First-principles data

When YScGaN$_3$ in P3m1, No. 156 is calculated with r²SCAN+D3(BJ), the hole conductivity effective mass (directional harmonic mean) is 0.675 m₀, the G$_{VRH}$ is 87.79 GPa, the aggregate Young's modulus Y (VRH) is 230.0 GPa, the stiffness matrix element C11 is 360.3 GPa and the stiffness matrix element C12 is 145.5 GPa.
We ran DFT (PBEsol) on InGaN$_2$ in P3m1, No. 156 (P3m1 order with 50% unlike pairs) and found that its lattice parameter a is 3.354 Å, its c-axis length is 11.00 Å, its mass per unit volume is 6.586 g/cm³ and its average nearest-neighbor distance is 1.993 Å.
We ran DFT (PBEsol) on PbSi2C2Sn in P3m1 and found that its electronic DOS in a window of about ±0.2 eV centered on the Fermi energy is 0.315 states/eV per atom.
We ran SevenNet-l3i5 (machine-learned potential) on HfSnO4 in P-4m2 and found that its atomic volume is 11.7 Å³/atom.
When AlB3As4 in Pmm2 is calculated with PBE+D3(BJ), the mass per unit volume is 3.870 g/cm³, the average nearest-neighbor distance is 2.011 Å, the lattice parameter a is 3.518 Å, the unit cell dimension b is 6.995 Å, the c-axis length is 6.261 Å and the average distance from the As site to its first coordination shell is 2.014 Å.
When Hg2PCl in R3m is calculated with DFT (PBE), the mass per unit volume is 6.447 g/cm³, the average nearest-neighbor distance is 2.576 Å, the lattice parameter a is 4.368 Å, the c-axis length is 21.87 Å and the average distance from the P site to its 4 nearest neighbors is 2.512 Å.
When KZnLaH$_6$ in P3m1, No. 156 (+4.5% shear strain between [0001] and [1-100]) is calculated with DFT (PBEsol), the computed band gap E$_g$ is 1.31 eV.
When BaAg$_2$S$_2$ in P-3m1, No. 164 is calculated with PET-OMAD-S+D3(BJ) (machine-learned potential), the heat of formation is -0.97 eV atom⁻¹.
We ran DFT (PBEsol) on NaAgCr$_2$F$_8$ in Immm, No. 71 and found that its net spin moment is 0.50 Bohr magnetons per atom.
When Pt in Im-3m, No. 229 is calculated with DFT-LDA, the atomic volume is 14.9 Å³/atom. As measured, Pt (Fm-3m) has a volume of 15.09 Å³/atom (diffraction).
We ran DFT (PBE) on beta′-AuZn and found that its atomic volume is 16.2 Å³/atom. When it is measured, the volume is 16.23 Å³/atom (diffraction).
We ran PBE0@PBE on LiAg$_3$H$_4$F$_8$ in R-3m, No. 166 (at 6 GPa) and found that its computed band gap E$_g$ is 4.61 eV.
When Si5C3Ge2 in R3m (at 2.5 GPa) is calculated with DFT (PBEsol), the ΔV/V is -1.912 %.
When MnCo4Ni3 in P-4m2 (-1.6% biaxial strain in the (100) plane) is calculated with PET-OMat-S (machine-learned potential), the strain energy E$_s$ is 3.718 meV atom⁻¹ and the average in-plane normal stress (+ tensile, − compressive) is -3.595 GPa.
We ran r2SCAN meta-GGA on Si$_2$GeO$_6$ in C2, No. 5 (+2.4% biaxial strain in the (001) plane, other dimensions held) and found that its average nearest-neighbor distance is 1.632 Å, its shortest bond length from Ge to its first coordination sphere is 1.737 Å and its maximum first-shell bond length around germanium is 1.739 Å.
We ran WC on HfN in F-43m (remark: doubtful) and found that its Fermi-surface average of v$_F$ is 7.489 10⁵ m/s.
We ran DFT (PBEsol) on LiCdPO4 in Pnma (-2.25% uniaxial strain along [100]) and found that its atomic volume is 11.5 Å³/atom. Experiment gives unstrained LiCdPO4 (Pna21) a volume of 11.54 Å³/atom (diffraction).
When Bi$_4$Se$_3$Te$_3$ in P2/m, No. 10 is calculated with PET-OMAD-S+D3(BJ) (machine-learned potential), the G$_{VRH}$ is 21.53 GPa and the aggregate Young's modulus Y (VRH) is 55.60 GPa.
When Ag2InTaO5 in P4mm (at 5 GPa) is calculated with r2SCAN meta-GGA, the ΔV/V is -4.519 %.
We ran GFN1-xTB (tight binding) on SnSi$_5$ in P3m1, No. 156 (on the lattice of GeSi5) and found that its stiffness matrix element C44 is 25.67 GPa, its Poisson's ratio (Voigt–Reuss–Hill average) is 0.353, its v$_L$ (polycrystal) is 6.688 km s⁻¹, its speed of sound (shear waves, polycrystal) is 3.190 km s⁻¹ and its Debye temperature derived from elastic moduli is 379.3 K.
We ran DFT (PBEsol) on AcN in P6$_3$mc, No. 186 and found that its bulk modulus B is 82 GPa.
When GaAlN$_2$ in P3m1, No. 156 (P3m1 order with 33% unlike pairs) is calculated with DFT (PBE), the heat of formation is -0.94 eV atom⁻¹.
We ran DFT-LDA on Mn$_2$CoSn in F-43m, No. 216 and found that its net spin moment is 1.71 Bohr magnetons per atom. Experimentally, it has a saturation moment per atom of 0.745 μB (polycrystal, 5 K, SQUID).
When In$_4$Se$_3$S in P3m1, No. 156 (P3m1 order with 0% unlike pairs) is calculated with DFT-LDA, the atomic volume is 27.4 Å³/atom.